- hexagonal HfBC (space group P6_3/mmc, #194): PBEsol calculated band gap 0.00 eV
- tetragonal Cs2SrMgBi2 (space group P-4m2, #115): SevenNet-l3i5 (machine-learned potential) elastic constant C44 1.52 GPa, Poisson's ratio (Hill average) 0.369, longitudinal speed of sound in a polycrystal 1.685 km/s, transverse speed of sound in a polycrystal 0.767 km/s, elastic Debye temperature 72.39 K
- tetragonal CoCuAl2 (space group P4/mmm, #123), constrained to the TiCuAl2 lattice: PBEsol+DMFT largest lasting moment of a d shell in the paramagnet 0.420 μB, largest instantaneous moment of a d shell 1.443 μB, mass enhancement of the quasiparticles 1.576
- H3BOF4 (space group P-1): r2SCAN+D3(BJ) (remark: doubtful: two programs disagree under rVV10) volume 8.8 Å³/atom [expt.: volume = 9.84 Å³/atom (diffraction)]
- rhombohedral LaTaC2 (space group R-3m, #166): LDA (VWN) density of states within about 0.2 eV of the Fermi level 0.275 states/eV per atom, mean Fermi velocity 4.243 10⁵ m/s
- CsK4H5 (space group C2/m): r2SCAN volume 24.6 Å³/atom
- orthorhombic Rb2PdF2Cl2 (space group Pmm2, #25): r2SCAN (remark: without LO-TO splitting) highest zone-center phonon 452 cm-1
- rhombohedral Ba4MgTe5 (space group R-3m, #166): r2SCAN+D3(BJ) hole mass (harmonic mean over directions) 0.530 m_e
- trigonal SrIrO6I (space group P312, #149): rMGGAC electron effective mass 0.94 m_e
- AlB2P2As (space group Imm2), at 7.5 GPa: PBEsol+SOC calculated band gap 0.00 eV
- Sr6HfO8 (space group Fm-3m): PBEsol shear modulus (Hill average) 58.78 GPa, Young's modulus (Hill average) 145.8 GPa, elastic constant C11 176.6 GPa, elastic constant C12 51.91 GPa, elastic constant C44 56.51 GPa
- RuRhAl2 (space group P4/mmm): BEEF-vdW bulk modulus 196 GPa
- rhombohedral HfSn2S6 (space group R-3, #148), pressure: 2 GPa: DD-r2SCANH calculated band gap 1.53 eV
- hexagonal HfTiAsP (space group P-6m2, #187): PBEsol elastic constant C33 246.4 GPa, elastic constant C44 139.4 GPa, Poisson's ratio (Hill average) 0.244, longitudinal speed of sound in a polycrystal 5.662 km/s, transverse speed of sound in a polycrystal 3.293 km/s, elastic Debye temperature 422.9 K
- tetragonal zinc orthostannate (space group I-42m, #121): LDA formation energy -1.57 eV/atom
- cubic ScPdZnSn (space group F-43m, #216): HSE12s+SOC calculated band gap 0.00 eV